[HSE06 hybrid DFT] SrBiAsO6 (P312, no. 149): lowest optical phonon at the zone centre (negative if imaginary) = 119.3 cm⁻¹
[SG4] Mn2FeNi (Pmm2, no. 25), at 4 GPa: density of states within about 0.2 eV of the Fermi level = 1.154 states/eV per atom, mean Fermi velocity = 2.201 10⁵ m/s
[r2SCAN meta-GGA] Pt2Ge (P63/mmc): volume = 15.7 Å³/atom
[DFT (PBEsol)] BaNiGe (P4/nmm, no. 129), on the lattice of CaNiGe (remark: doubtful): Drude plasma energy (along c) = 2.636 eV
[DFT (PBEsol)] Y3Bi5O4 (C2): lowest optical phonon at the zone centre (negative if imaginary) = -211.6 cm⁻¹
[optB88-vdW] HgMg2S2Se (R3m, no. 160): hole mass (harmonic mean over directions) = 0.278 m_e
[r2SCAN meta-GGA] Sc3C2 (P-3m1) (remark: without LO-TO splitting): highest zone-center phonon frequency = 614 cm-1
[r2SCAN meta-GGA] NbAu4 (I4/m, no. 87): density of states within about 0.4 eV of the Fermi level = 0.717 states/eV per atom
[HSE06 hybrid DFT] ZrNb2Si2 (P4/mbm, no. 127): formation energy = -0.86 eV/atom
[MACE-MPA-0+D3(BJ) (machine-learned potential)] LiScNiSn (F-43m, no. 216): formation energy = -0.70 eV/atom
[r²SCAN+D3(BJ)] AcF2I (P-3m1, no. 164), -1.6% uniaxial strain along [1-100]: energy relative to the unstrained cell = 1.754 meV/atom, uniaxial stress, positive in tension = -1.474 GPa
[HSE06 hybrid DFT] BaSrCa2P2O (I4mm), -1% uniaxial strain along [001]: lattice constant a = 4.608 Å, lattice constant c = 16.12 Å, density = 3.716 g/cm³, mean distance to the nearest neighbour = 2.660 Å, shortest distance from P to its first shell of neighbours = 3.073 Å, longest distance from P to its first shell of neighbours = 3.344 Å
[rev-vdW-DF2] Te2Se (R3m, no. 160): calculated band gap = 0.36 eV
[PET-MAD-S 1.6 (machine-learned potential)] MgScHf (I4mm, no. 107): bulk modulus = 55 GPa
[DFT (PBEsol)] TaRh2Cu (P4/mmm, no. 123): resistivity times mean free path, ρλ (mean over directions) = 29.63 10⁻¹⁶ Ω m², resistivity times mean free path, ρλ (in the basal plane) = 28.05 10⁻¹⁶ Ω m², resistivity times mean free path, ρλ (along c) = 33.37 10⁻¹⁶ Ω m², Poisson's ratio (Hill average) = 0.303, longitudinal speed of sound in a polycrystal = 5.519 km/s, transverse speed of sound in a polycrystal = 2.934 km/s
[DFT (PBEsol)] ZrSn5N8 (R-3m, no. 166): hole mass (harmonic mean over directions) = 0.796 m_e, shear modulus (Hill average) = 91.66 GPa, Young's modulus (Hill average) = 235.0 GPa, elastic constant C11 = 326.2 GPa, elastic constant C12 = 119.2 GPa
[PET-OMat-S (machine-learned potential)] W2TaVC2 (Cm, no. 8): shear modulus (Hill average) = 55.17 GPa, Young's modulus (Hill average) = 154.4 GPa, Poisson's ratio (Hill average) = 0.399, longitudinal speed of sound in a polycrystal = 4.902 km/s, transverse speed of sound in a polycrystal = 2.010 km/s, elastic Debye temperature = 290.8 K
[AFQMC] AgCNTe (Cm, no. 8): cohesive energy = 4.003 eV/atom
[PET-MAD-S 1.6 (machine-learned potential)] BaBiO2Cl (Cmcm, no. 63): volume = 22.1 Å³/atom
[DFT (PBEsol)] NaAu2AlF6 (R-3, no. 148): mean electron effective mass = 0.62 m_e
[SevenNet-l3i5+D3(BJ) (machine-learned potential)] RbScZnBr4Cl2 (C2, no. 5): formation energy = -1.74 eV/atom
[DFT (PBEsol)] CaMgLaGa (F-43m, no. 216): lowest optical phonon at the zone centre (negative if imaginary) = 103.4 cm⁻¹, electron-phonon coupling constant λ = 0.207, electrons' mean free path at 300 K = 10.46 nm
[r²SCAN+rVV10] GaInAl2O6 (P-3m1, no. 164): formation energy = -2.64 eV/atom
[optB88-vdW] Ti2HfGa5 (I4mm, no. 107): density of states within about 0.2 eV of the Fermi level = 0.544 states/eV per atom
[SevenNet-l3i5+D3(BJ) (machine-learned potential)] K2CaI3Br (Cm): shear modulus (Hill average) = 7.72 GPa, Young's modulus (Hill average) = 20.02 GPa, highest zone-centre vibration of the computed cell = 182.8 cm⁻¹, energy of mixing from K2CaBr4 and K2CaI4 in the C2/m structure = -5.787 meV/atom, Poisson's ratio (Hill average) = 0.296, longitudinal speed of sound in a polycrystal = 2.711 km/s
[r²SCAN+rVV10] LiSnAs (R-3m, no. 166) (remark: without LO-TO splitting): highest zone-center phonon frequency = 340 cm-1
[PET-OMat-S (machine-learned potential)] CrTiSi3C5 (P3m1): elastic constant C44 = 57.67 GPa, Poisson's ratio (Hill average) = 0.292, longitudinal speed of sound in a polycrystal = 9.064 km/s, transverse speed of sound in a polycrystal = 4.910 km/s, elastic Debye temperature = 728.3 K
[r2SCAN meta-GGA] Mg3BN3 (P4/mmm, no. 123), -1.2% uniaxial strain along [001]: volume = 10.6 Å³/atom; vs experimental value: unstrained Mg3BN3 (P63/mmc): volume 12.46 Å³/atom (diffraction)
[rVV10] CaBa2Br6 (R-3m, no. 166) (remark: doubtful): mean electron effective mass = 0.33 m_e
[DFT (PBEsol)] TiNbPtAl3 (Amm2, no. 38): lowest optical phonon at the zone centre (negative if imaginary) = 121.4 cm⁻¹
[HSE06 hybrid DFT] Pd2AuZn3 (P4/mmm), +1.5% biaxial strain in the (001) plane: density of states within about 0.2 eV of the Fermi level = 0.236 states/eV per atom, energy relative to the unstrained cell = 2.169 meV/atom, mean in-plane stress, positive in tension = -0.024 GPa
[HSE06 hybrid DFT] HfTiNbN3 (I4mm, no. 107), at 1.5 GPa: volume = 10.6 Å³/atom